compound & symmetry & case & functional & remark & result & experimental value \\
\hline
TaRuSi & Pnma & neutral Ru-on-Ta antisite, 24-atom cell & r²SCAN & - & density of states within about 0.4 eV of the Fermi level 0.506 states/eV per atom & - \\
Ba$_3$Cu$_2$O$_5$ & Immm, orthorhombic & (010) surface, 4.0 Å thick film & HSE & - & calculated smallest direct gap 0.641 eV & - \\
Mg3WRh4 & I4/mmm & (100) surface, 6.5 Å film & WC & - & work function 4.15 eV & - \\
MgPtTe & F$\bar{4}$3m, cubic & neutral Mg on the Pt site, periodic cell with 24 atoms & DFT-LDA & - & density of states within about 0.4 eV of the Fermi level 0.290 states/eV per atom & - \\
Pd9NiSn2 & P4/mmm & - & HSE & not the ground state; doubtful & density of states within about 0.4 eV of the Fermi level 0.666 states/eV per atom & - \\
TaAu$_5$ & Amm2, orthorhombic & neutral vacancy on the Au sublattice (site 3 of 5), 36-atom cell, Ta-rich growth conditions & r²SCAN & - & defect formation energy 0.29 eV & - \\
D019 Fe3Ge & P63/mmc & - & r²SCAN & - & net moment 1.90 μB per atom & saturation moment per atom = 1.65 μB (hexagonal D0_19 (ε), 0 K) \\
BaO$_2$ & Cmce, orthorhombic & neutral vacancy on the O sublattice (site 2 of 2), periodic cell with 24 atoms & r²SCAN & - & calculated widest gap near the Fermi level 3.107 eV; calculated gap between filled and empty levels 3.107 eV & - \\
Ni$_2$Cu$_3$Al$_3$ & P$\bar{6}$2m, hexagonal & - & BEEF-vdW & - & density of states within about 0.4 eV of the Fermi level 0.305 states/eV per atom & - \\
ZrRu$_2$Si$_2$ & I4/mmm, tetragonal & neutral Si on the Zr site, periodic cell with 25 atoms & HSE & - & density of states within about 0.4 eV of the Fermi level 0.317 states/eV per atom & - \\
Sn3Ge3Si5C & Cm & - & PET-OMat-S (machine-learned potential) & - & shear modulus (Hill average) 41.62 GPa; Young's modulus (Hill average) 103.6 GPa; highest zone-centre vibration of the computed cell 509.0 cm⁻¹; energy of mixing from Sn6Si5C and Ge6Si5C in the Cm structure -2.181 meV/atom; Poisson's ratio (Hill average) 0.244; Vickers hardness (empirical estimate) 6.285 GPa & - \\
BaSrNiO$_4$ & Cmcm, orthorhombic & - & GGA-PBEsol & - & mean distance from Sr to its 9 nearest neighbours 2.652 Å & - \\
Cs2MnZnF6 & Fm-3m & - & WC & - & largest spin moment on one atom 4.632 μB & - \\
Ag$_4$In$_5$ & C2/m, monoclinic & (100) surface, 5.0 Å thick film & HISS & - & work function 4.17 eV & - \\
La$_2$Pd$_2$Bi & P4/mbm, tetragonal & neutral Bi on the Pd site, periodic cell with 30 atoms & mBEEF & - & density of states within about 0.4 eV of the Fermi level 0.566 states/eV per atom & - \\
CuAu$_5$Sn$_4$ & I4, tetragonal & - & N12 & doubtful: it includes the strain energy of another functional's geometry & energy of formation -0.10 eV per atom & - \\
AuCu$_5$ & Cmmm, orthorhombic & - & r²SCAN & - & density of states within about 0.4 eV of the Fermi level 0.277 states/eV per atom & - \\
Rh$_2$CoSe$_6$ & C2/m, monoclinic & - & MACE-MPA-0 (machine-learned potential) & - & energy of formation -0.38 eV per atom & - \\
MoSSe & R3m, rhombohedral & two-dimensional structure, 1 ML & rVV10 & - & calculated band gap 1.50 eV & MoSSe (P3m1): optical gap = 1.68 eV (film, 1 layer, photoluminescence) \\
K3OBr & P4/mbm & - & SevenNet-0 (machine-learned potential) & - & volume 29.5 Å³ per atom & - \\
Zr2PdNiCu2Ga2 & P-4m2 & Zn substituting for Ga, 1 in 8 & r²SCAN & - & lattice constant a 4.361 Å; lattice constant c 6.305 Å; mean distance from the doped site to its 14 nearest neighbours 2.871 Å; change in volume per atom -0.048 % & - \\
InAl$_5$P$_2$Sb$_4$ & P1, triclinic & neutral O interstitial, supercell size: 36 atoms, reference: pure elements & MACE-MPA-0 (machine-learned potential) & - & defect formation energy -2.81 eV & - \\
CaY$_2$ZrO$_6$ & R3, rhombohedral & Ti substitutional on Y (site 2 of 2), 1-in-8 replacement & MGGAC & - & net spin moment of the cell 1.003 μB; largest spin moment on one atom 0.839 μB & - \\
MnFePdNi & P3m1 & - & GGA-PBEsol & doubtful & density of states within about 0.2 eV of the Fermi level 1.068 states/eV per atom; mean Fermi velocity 2.943 10⁵ m/s; spin polarisation near the Fermi level 0.81 %; largest spin moment on one atom 1.573 μB & - \\